tetragonal hafnium oxide, +1.5% biaxial strain in the (110) plane
functional: GW (G₀W₀@LDA)
computed minimum direct band gap: 6.488 eV
experimental value: unstrained HfO2 (monoclinic, P21/c): smallest direct gap 5.61 eV (powder, 300 K, diffuse reflectance)

lithium oxide (Li₂O) (space group Pn3̄m, #224)
functional: HSE06
computed minimum direct band gap: 4.755 eV

luzonite-type In3GaAs4 (space group P-43m), -1.5% biaxial strain in the (001) plane
functional: HSE06
computed minimum direct band gap: 0.605 eV
experimental value: unstrained In3GaAs4 (alloy, F-43m): band gap 0.57 eV (13 K, photoluminescence)

Sr₄ZrTi₃O₁₂ (strontium zirconium titanium oxide) (space group Pmmm, #47), at 2 GPa
functional: PBEsol
computed minimum direct band gap: 2.135 eV

Al2SeS (space group P3m1)
functional: r²SCAN+D4
computed minimum direct band gap: 2.763 eV

MgCl2 (space group Cmcm)
functional: PBE+D3(BJ)
computed minimum direct band gap: 3.936 eV
experimental value: MgCl2 (R-3m): band gap 9.2 eV

HfSnO₄ (hafnium tin oxide) (space group Cmmm, #65), +1.6% biaxial strain in the (010) plane, other dimensions held
functional: GW (G₀W₀@PBE)
computed minimum direct band gap: 3.635 eV

Sn₂NBr, nanosheet, +1.6% uniaxial strain in its plane, at right angles to a shortest lattice vector, other dimensions held
functional: HSE06@PBE
computed minimum direct band gap: 1.229 eV

WGeO₄ (space group Pnna, #52), +0.5% biaxial strain in the (010) plane
functional: HSE06@PBE
computed minimum direct band gap: 2.446 eV

Ruddlesden-Popper Ba2ZrO4 (space group I4/mmm)
functional: PBEsol
computed minimum direct band gap: 3.177 eV

Ca₅ZnO₆ (calcium zinc oxide) (space group P6̄m2, #187), +1.5% biaxial strain in the (0001) plane
functional: HSE06@PBE
computed minimum direct band gap: 3.950 eV

MgZnO₂ (magnesium zinc oxide) (space group R3̄m, #166)
functional: revPBE
computed minimum direct band gap: 2.901 eV
experimental value: MgZnO2 (alloy, P63mc): band gap 4.5 eV (film)

Mo₄S₅Se₃ (space group Pm, #6), Pm order with 55% unlike pairs
functional: rVV10
computed minimum direct band gap: 1.175 eV

Cd₄SSeTe₂ (space group Pm, #6)
functional: PBEsol
remark: doubtful: the gap is so narrow that the bands may be crossed or inverted
computed minimum direct band gap: 0.079 eV

InGaSe2, sheet
functional: HSE06
computed minimum direct band gap: 2.675 eV

ZrS2 (space group Fm-3m)
functional: HSE06
computed minimum direct band gap: 0.656 eV

β-Ge3N4 (space group P63/m)
functional: HSE06@PBE
computed minimum direct band gap: 3.630 eV

Sr₂TiZrO₆ (strontium titanium zirconium oxide) (space group P4/mmm, #123)
functional: r²SCAN
computed minimum direct band gap: 2.497 eV

SnGe₂Si₃N₈ (space group C2, #5)
functional: HSE06@PBE
computed minimum direct band gap: 3.921 eV

Cs₂Pb₂Cl₃Br₃ (space group P4̄m2, #115), +3% biaxial strain in the (001) plane, other dimensions held
functional: PBE
computed minimum direct band gap: 2.029 eV
experimental value: unstrained CsPbBr1.5Cl1.5 (alloy, Pnma): band gap 2.72 eV

CdBeSeTe (space group Pmm2)
functional: PBE0
computed minimum direct band gap: 2.428 eV

Na₂ClBr (space group R3̄m, #166)
functional: r²SCAN+SOC
computed minimum direct band gap: 5.176 eV

γ-silicon nitride
functional: PBE0@PBE
computed minimum direct band gap: 5.375 eV
experimental value: band gap 5.05 eV (γ, spinel, direct)

ZnCdTe₂ (zinc cadmium telluride) (space group P4̄m2, #115)
functional: PBE0@PBE
computed minimum direct band gap: 2.450 eV

CaPbSe₂ (calcium lead selenide) (space group P4/mmm, #123)
functional: HSE06@PBE
computed minimum direct band gap: 1.126 eV

MnIn₂O₄ (manganese indium oxide) (space group Fd3̄m, #227), -0.75% biaxial strain in the (001) plane
functional: HSE06
computed minimum direct band gap: 2.124 eV
largest single-site spin moment (m_max): 4.145 μ_B

BaSrZr₂O₆ (barium strontium zirconium oxide) (space group P4/mmm, #123)
functional: HSE06@PBE
computed minimum direct band gap: 5.198 eV

Al₂Ge₄O₁₁ (space group P1̄, #2), +0.5% uniaxial strain along [010]
functional: HSE06@PBE
computed minimum direct band gap: 4.209 eV

Sc₂GaN₃ (scandium gallium nitride) (space group Immm, #71)
functional: PBEsol
computed minimum direct band gap: 1.677 eV

Ge₂N₂O (space group Cc, #9)
functional: r²SCAN
computed minimum direct band gap: 3.214 eV

rock-salt lithium chloride
functional: B3LYP+D3(BJ)
computed minimum direct band gap: 8.411 eV
experimental value: band gap 9.4 eV (NaCl structure)

alpha-LiSiNO
functional: PBE
computed minimum direct band gap: 5.416 eV